Au2HgSiS3Se (Cm); PBEsol; bulk modulus: 32 GPa
FeCo2Ni9 (P4/mmm); SevenNet-0 (machine-learned potential); bulk modulus: 190 GPa
ReB2 (rhenium diboride) (P63/mmc); PBEsol; bulk modulus: 344 GPa [measured: ReB2 (hexagonal ReB2, P63/mmc): bulk modulus = 360 GPa (synchrotron powder XRD in diamond anvil cell)]
Hf3TiSe8 (R-3m); rev-vdW-DF2; bulk modulus: 33 GPa
Pb2AlNbO6 (Fm-3m), on the lattice of Ba2AlNbO6; r²SCAN; bulk modulus: 152 GPa
LaAu3Al2 (P6/mmm); HSE06; bulk modulus: 107 GPa
NbCrMo6 (P4/mmm); PET-OMat-S (machine-learned potential); bulk modulus: 233 GPa
MgCdSe2 (Amm2), with the lattice vectors of MgCdTe2; PET-MAD-S 1.6 (machine-learned potential); bulk modulus: 11 GPa